Computed values

## Li<sub>2</sub>SnN<sub>2</sub> in P-3m1, uniaxially strained by +0.5% along [0001]
DFT (PBE) results
theoretical minimum direct band gap: 2.298 eV

## Hf<sub>3</sub>Zr<sub>2</sub>N<sub>5</sub> in R-3m, (0001) in-plane biaxial strain of -2.25%, no out-of-plane cell relaxation
MACE-MPA-0 (machine-learned potential) results
E<sub>strain</sub>: 24.63 meV atom⁻¹
mean in-plane normal stress in the tension-positive convention: -15.72 GPa

## Tl<sub>2</sub>InGaSe<sub>4</sub> in I-42m
HSE06@PBE results
theoretical minimum direct band gap: 1.157 eV

## SiSn in Imm2, -1% uniaxial strain along [100]
DFT (PBEsol) results
volume per atom: 26.7 A^3/atom

## Ge2ZrTiO6 in R3m
DFT (PBEsol) results
volume per atom: 13.1 A^3/atom

## Ti<sub>2</sub>Ta<sub>2</sub>NbCo<sub>5</sub> in P4/mmm, (110) plane strained biaxially by -1.5%
vdW-DF results
volume per atom: 14.1 A^3/atom

## Ba3SnO4, sheet, +2% uniaxial strain along a shortest lattice vector
DFT (PBEsol) results
remark: doubtful
electron affinity: 2.85 eV

## TaWSe<sub>4</sub>, ultrathin sheet, uniaxial strain ε<sub>xx</sub> = +1.2%, x ∥ shortest lattice vector
DFT (PBE) results
in-plane transverse strain: -0.301 %

## B3P2Sb in Imm2
r2SCAN0 results
theoretical band gap: 2.00 eV

## CaFe<sub>4</sub>Sb<sub>12</sub> in Im-3
PET-OMat-S (machine-learned potential) results
volume per atom: 22.8 A^3/atom

## rock-salt AgBr in Fm-3m
GFN1-xTB (tight binding) results
volume per atom: 25.1 A^3/atom
expt.: volume = 24.04 Å³/atom (diffraction)

## B<sub>6</sub>N<sub>5</sub>As in R32
GFN1-xTB (tight binding) results
m<sub>e</sub>*: 0.85 m_e